## Ge$_2$SnSiO$_8$ (space group P$\bar{1}$)
MACE-MPA-0 (machine-learned potential) results
volume: 9.9 Å³/atom

## RbNaCdO2 (space group C2/c)
PBEsol results
volume: 17.9 Å³/atom

## Sr2Au3Ga (space group Pmm2)
r²SCAN+SOC results
volume: 25.1 Å³/atom

## intermetallic Ba$_3$SrIr$_4$ (space group Pm)
PET-OMat-S (machine-learned potential) results
volume: 30.7 Å³/atom

## RbNaCuAs (rubidium sodium copper arsenide) (space group P2$_1$/m)
r2SCAN results
volume: 27.6 Å³/atom

## La$_2$AgAs$_2$O (space group C2/m)
PBEsol results
volume: 21.6 Å³/atom

## gallium bismuthide (GaBi) (space group P2/m)
r2SCAN results
volume: 26.1 Å³/atom

## Bi5SbS9 (space group Cm)
r²SCAN+D3(BJ) results
volume: 25.9 Å³/atom

## BaScAuTe3 (space group P21/m)
PET-OMAD-S (machine-learned potential) results
volume: 29.7 Å³/atom

## Zn$_2$TeSe (space group P4mm)
rVV10 results
volume: 25.5 Å³/atom

## HfNb$_3$CN$_2$ (space group Imm2)
r2SCAN results
volume: 12.5 Å³/atom

## intermetallic BaCaCd (space group P2$_1$/m)
PET-OMAD-S (machine-learned potential) results
volume: 39.6 Å³/atom

## Cu$_2$SiS$_3$ (space group Imm2)
PET-OMat-S+D3(BJ) (machine-learned potential) results
volume: 17.1 Å³/atom

## potassium hexafluorophosphate (KPF$_6$) (space group R$\bar{3}$)
PET-MAD-S 1.6 (machine-learned potential) results
volume: 13.0 Å³/atom
experimental value: KPF6 (Pa-3): volume 14.32 Å³/atom (diffraction)

## intermetallic SrLa$_2$Ag (space group P4mm)
PBEsol results
volume: 32.7 Å³/atom

## intermetallic Sc$_4$Pd$_2$Al (space group R$\bar{3}$m)
r2SCAN results
volume: 20.1 Å³/atom

## V$_2$SeS$_3$H$_2$ (space group Pm)
r²SCAN+D3(BJ) results
volume: 13.5 Å³/atom

## intermetallic Sr$_4$Zn (space group I4/mmm)
HSE06 results
volume: 45.7 Å³/atom

## intermetallic HfTiZr$_4$Ga$_4$ (space group P4/m)
PBEsol results
volume: 18.8 Å³/atom

## intermetallic RuRhAl$_4$ (space group Cmmm)
r2SCAN results
volume: 13.8 Å³/atom

## intermetallic FePt$_3$Au$_2$ (space group C2/m)
r2SCAN results
volume: 15.6 Å³/atom

## LiYS$_2$ (lithium yttrium sulfide) (space group I4$_1$/amd)
r2SCAN results
volume: 20.6 Å³/atom

## hexagonal nickel selenide (space group P6$_3$/mmc)
SevenNet-l3i5 (machine-learned potential) results
volume: 15.4 Å³/atom
experimental value: volume 15.55 Å³/atom (diffraction)

## Mg2Hg8SeS7Te2 (space group C2)
PBEsol results
volume: 26.8 Å³/atom